Calculated properties

Within HSE06+D3(BJ), C7H5Br2NO2 [No. 2] (remark: doubtful) is found to have an electron effective mass m* of 4.94 m_0.
Mo3VS8 [No. 187] (at 3 GPa) was studied in rev-vdW-DF2, where its calculated bandgap equals 0.00 eV.
CoRh2Te2Se2 [No. 74] was studied in r2SCAN+rVV10 (remark: doubtful: the average over energy may be far from the value at the Fermi level itself, and can even change the other way), where its electronic density of states near the Fermi level (within about 0.4 eV) equals 0.608 states/eV per atom.
Ta2CrOs [No. 123] was studied in HSE, where its formation energy per atom equals -0.22 eV atom⁻¹.
Within r²SCAN, Sc2Mn3Ga [No. 166] (at 5 GPa) is found to have a volume of 13.9 A^3/atom.
BaSrRhPb [No. 160] was studied in PET-OMat-S (machine-learned potential), where its G_Hill equals 6.46 GPa, its E_Hill equals 17.72 GPa, its elastic constant C11 equals 40.61 GPa, its elastic constant C12 equals 37.83 GPa, its elastic constant C13 equals 6.00 GPa and its elastic constant C33 equals 36.93 GPa.
C3H6Te [No. 14] was studied in DD-r2SCANH, where its calculated bandgap equals 2.25 eV.
NaB6C [Amm2] (+3% biaxial strain in the (001) plane, other dimensions held) was studied in HSE, where its mean distance to the closest neighbouring atom equals 1.770 Å, its shortest B–neighbor distance in the first coordination shell equals 1.604 Å and its distance from boron to the furthest atom in its first coordination sphere equals 1.959 Å.
Within WC, TaCoCu4 [No. 216] is found to have an electronic density of states near the Fermi level (within about 0.2 eV) of 0.415 states/eV per atom.
Within MACE-MPA-0 (machine-learned potential), YHfPt6 [No. 38] is found to have a volume of 17.0 A^3/atom.
Within GGA-PBEsol, As2O2Se [I4/mmm] is found to have a volume of 13.9 A^3/atom.
C2H2N2S [No. 62] was studied in r2SCAN+D3(BJ) (remark: without LO-TO splitting), where its highest phonon wavenumber at q = 0 (without LO–TO splitting) equals 3493 cm⁻¹.
Within r²SCAN, V5Se4 [No. 87] (at 4 GPa) is found to have a volume change of -3.191 %.
SrMg2Ag4 [No. 139] (ε = +3% along [110], all other strain components zero) was studied in GGA-PBEsol, where its elastic strain energy equals 5.629 meV per atom and its axial stress under uniaxial loading (tensile positive) equals 2.860 GPa.
Within BEEF-vdW, Cd2CoC10N4O8H14Cl4 [P-1] is found to have a largest local spin magnetic moment μ_spin of 2.632 μB.
Within r²SCAN, InAlWO6 [P-31c] (+1.2% biaxial strain in the (11-20) plane) is found to have a unit-cell edge length a of 5.026 Å, a unit-cell parameter c of 9.304 Å, a ρ_calc of 6.953 g/cm3, a mean distance to the closest neighbouring atom of 1.936 Å, a shortest O–neighbor distance in the first coordination shell of 1.892 Å and a distance from oxygen to the furthest atom in its first coordination sphere of 1.930 Å.
MAX-phase Ti2GaN (+2.25% strain applied along the [0001] axis) was studied in GGA-PBEsol, where its electronic density of states near the Fermi level (within about 0.2 eV) equals 0.406 states/eV per atom, its elastic strain energy equals 4.743 meV per atom and its axial stress under uniaxial loading (tensile positive) equals 5.408 GPa.
Al2SSe2 [I41md] (-2.4% uniaxial strain along [110]) was studied in PBE0, where its calculated smallest valence-to-conduction band gap at the same k-point equals 4.273 eV.
TlCuSe [No. 194] was studied in PET-MAD-S 1.6 (machine-learned potential), where its G_Hill equals 19.05 GPa, its E_Hill equals 50.27 GPa, its elastic constant C11 equals 93.10 GPa, its elastic constant C12 equals 51.64 GPa, its elastic constant C13 equals 23.75 GPa and its elastic constant C33 equals 57.76 GPa.
Gd9ZnGa2 [Cmmm] was studied in GGA-PBEsol, where its lowest ω_opt(Γ) (< 0 if imaginary) equals 55.03 cm⁻¹.
ZrIrNiSn [No. 160] (ε = +2.4% along [11-20], all other strain components zero) was studied in r²SCAN, where its electronic density of states near the Fermi level (within about 0.2 eV) equals 0.707 states/eV per atom, its Fermi velocity averaged over the Fermi surface equals 3.309 10⁵ m/s, its elastic strain energy equals 5.301 meV per atom and its axial stress under uniaxial loading (tensile positive) equals 5.023 GPa.
C4H8N10O8 [P-1] (-1.5% biaxial strain in the (001) plane) was studied in HSE06+D3(BJ) (remark: doubtful), where its electron effective mass m* equals 3.80 m_0.
As measured, HgBr2 (Cmc21) has a volume of 32.73 Å³/atom (diffraction). Within r2SCAN+D3(BJ), mercury dibromide [No. 36] is found to have a volume of 32.2 A^3/atom.
Au5Al3 [No. 65] was studied in GGA-PBEsol, where its lowest ω_opt(Γ) (< 0 if imaginary) equals -38.94 cm⁻¹.
Cu2ScInS4 [No. 17] was studied in GGA-PBEsol, where its electron effective mass m* equals 0.27 m_0.
Al6Te7Se [Pm] (at 0.5 GPa) was studied in r2SCAN+D3(BJ), where its volume equals 26.0 A^3/atom.
LaFeNb2O7Cl [No. 123] was studied in HSE, where its net magnetization equals 0.33 μB per atom.
IrCo3Al4 [No. 123] was studied in GGA-PBEsol, where its formation energy per atom equals -0.70 eV atom⁻¹.
ZrPtSi [No. 189] was studied in SevenNet-l3i5 (machine-learned potential), where its lowest ω_opt(Γ) (< 0 if imaginary) equals 73.31 cm⁻¹.
Within HSE, SrAgGe3 [No. 107] is found to have an electronic density of states near the Fermi level (within about 0.2 eV) of 0.220 states/eV per atom.
Within MS-PBEl, SnHg3Se4 [No. 121] (remark: doubtful: it includes the strain energy of another functional's geometry) is found to have a formation energy per atom of -0.15 eV atom⁻¹.
Within vdW-DF2, RuMoS4Cl [No. 129] is found to have a volume of 25.5 A^3/atom.